GGA-PBEsol predicts that delafossite LuAgO2 (+0.5% axial strain in the [11-20] direction) has a ΔE vs. the undeformed cell of 0.128 meV/atom and a uniaxial stress (+ tensile, − compressive) of 0.738 GPa.

GGA-PBEsol predicts that ordered Cd0.8Hg0.2Te in P3m1 has a ΔH_f of -0.32 eV per atom.

GGA-PBE gives Ti2N2O in Cmc21 a ΔH_f of -1.84 eV per atom.

GGA-PBEsol gives ordered BaZr0.5Ti0.5O3 in P4/mmm a calculated direct gap E_g,dir of 1.969 eV.

r²SCAN predicts that WMoNi5Ir in Amm2 (lattice fixed to that of WMoRu5Ir) has a mean nearest-neighbor separation of 2.607 Å and an average distance from the Ni site to its 12 nearest neighbors of 2.715 Å.

rSCAN predicts that MgMnTe2 in P3m1 (remark: not the ground state) has a largest on-site spin moment of 4.409 μ_B.

GGA-PBEsol gives NbGeCSi in P3m1 (lattice fixed to that of TiGeCSi) a mean nearest-neighbor separation of 2.071 Å and an average distance from the Nb site to its 3 nearest neighbors of 2.100 Å.

GGA-PBE gives FeB-type TiSi (-1.5% axial strain in the [001] direction) an electronic DOS in a window of about ±0.2 eV centered on the Fermi energy of 0.300 states/eV per atom, a ΔE vs. the undeformed cell of 3.019 meV/atom and a uniaxial stress (+ tensile, − compressive) of -4.191 GPa.

GGA-PBEsol predicts that PdNi3Si4 in Pm ((001)-plane biaxial strain: +1.5%, cell clamped out of plane) has a mean nearest-neighbor separation of 2.315 Å, a minimum distance from Pd to its nearest neighbors of 2.376 Å and a maximum distance from Pd to its first-shell neighbors of 2.769 Å.

GGA-PBEsol gives ScInN2 in P3m1 (-1.5% biaxial strain in the (0001) plane) (remark: without LO-TO splitting) a highest Γ-point phonon frequency of 575 cm^-1.

GGA-PBE predicts that GaBP2 in P-4m2 (ε_biax = -1% in the (001) plane) has a volume per atom of 15.7 Å³ per atom.

r²SCAN predicts that MgZrO3 in Cm (ε_biax = -1.2% in the (001) plane) has a lattice constant a of 14.90 Å, a b of 3.172 Å, a c of 7.773 Å, a calculated density of 4.564 g/cm3, a mean nearest-neighbor separation of 2.014 Å and a minimum distance from Zr to its nearest neighbors of 1.984 Å.

PBE+D3(BJ) predicts that ordered In0.5Ga0.5Se0.5Te0.5 in P-3m1 has a lattice constant a of 4.045 Å, a c of 16.69 Å, a calculated density of 5.494 g/cm3, a mean nearest-neighbor separation of 2.638 Å, a minimum distance from In to its nearest neighbors of 2.622 Å and a maximum distance from In to its first-shell neighbors of 2.803 Å.

PBE+D3(BJ) predicts that ordered Ta0.75Nb0.25S2 in Pmm2 (remark: doubtful) has an electronic DOS in a window of about ±0.4 eV centered on the Fermi energy of 0.624 states/eV per atom.

r²SCAN gives Na2MnFeO3 in P212121 a magnetization M of 0.14 μB per atom.

PBE+D3(BJ) predicts that Hg2ZnTe3 in C2 has a volume per atom of 28.8 Å³ per atom.

PET-OMat-S (machine-learned potential) gives HfWNbC3 in P3m1 a C44 of 212.2 GPa, a Poisson's ratio ν_H in the Hill approximation of 0.244, a speed of sound (longitudinal, polycrystalline) of 6.616 km/s, a transverse elastic wave velocity in the polycrystal of 3.848 km/s and a θ_D from elastic constants of 564.3 K.

GGA-PBEsol predicts that PdNi2Si6 in I4/mmm (under 4.5 GPa) has an electronic DOS in a window of about ±0.2 eV centered on the Fermi energy of 0.306 states/eV per atom.

GGA-PBE gives ordered Sn0.625Ge0.375 in P-43m a compression modulus of 43 GPa.

HSE06@PBE gives Hf3S5Se in P3m1 a calculated direct gap E_g,dir of 2.317 eV. As measured, Hf3S5Se (alloy, P-3m1) has a band gap of 1.73 eV (300 K, optical absorption edge).

LDA predicts that ordered Sn0.1Si0.4Ge0.5 in Cm (under uniaxial strain of +4.5% in the [001] direction, other dimensions fixed) has a ΔE vs. the undeformed cell of 21.86 meV/atom and a uniaxial stress (+ tensile, − compressive) of 6.893 GPa.

GGA-PBE predicts that PdCo3 in Pm-3m has a calculated density of 9.693 g/cm3, a mean nearest-neighbor separation of 2.579 Å, a lattice constant a of 3.647 Å and an average distance from the Pd site to its 12 nearest neighbors of 2.579 Å.

rev-vdW-DF2 gives ordered W0.5Mo0.5Se2 in P-6m2 (ε_biax = -2.4% in the (0001) plane) a volume per atom of 19.8 Å³ per atom.

MS2 gives T1-phase NaNbO3 in Cmcm (-3% biaxial strain in the (001) plane) a calculated band gap of 2.00 eV. As measured, unstrained NaNbO3 (Pbcm) has a band gap of 3.26 eV.

GGA-PBEsol predicts that ordered Sc0.4In0.2Al0.4N in C2/c has a ΔH_f of -1.26 eV per atom.

optB86b-vdW gives eta-Cu2In an electronic DOS in a window of about ±0.2 eV centered on the Fermi energy of 0.195 states/eV per atom.

WC predicts that KNaCr2Se4 in C2/m (spins ferromagnetic) (remark: doubtful) has a reciprocal of the direction-averaged inverse hole effective mass of 2.341 m_e.

PBE+D3(BJ) gives Al4Te2SeS in P3m1 (-1.5% biaxial strain in the (0001) plane) a ΔE vs. the undeformed cell of 3.945 meV/atom and a direction-averaged in-plane stress σ_ip (positive for tension) of -1.587 GPa.

r²SCAN predicts that ordered BiSbSe0.5Te2.5 in Cm (remark: doubtful: it includes the strain energy of another functional's geometry) has a ΔH_f of -0.14 eV per atom.

PET-OMAD-S (machine-learned potential) gives ZnGeN2 in R3m (-0.8% biaxial strain in the (0001) plane) a ΔE vs. the undeformed cell of 1.668 meV/atom and a direction-averaged in-plane stress σ_ip (positive for tension) of -2.901 GPa.

GGA-PBE gives FeSi in P63/mmc (NiAs-type before relaxation) (remark: doubtful) a ΔH_f of -0.30 eV per atom. As measured, FeSi (FeSi type, P213) has a formation enthalpy of -19.2 kcal/mol, or -0.416 eV/atom.

GGA-PBE predicts that TiYSc2O6 in R32 has a ΔH_f of -3.16 eV per atom.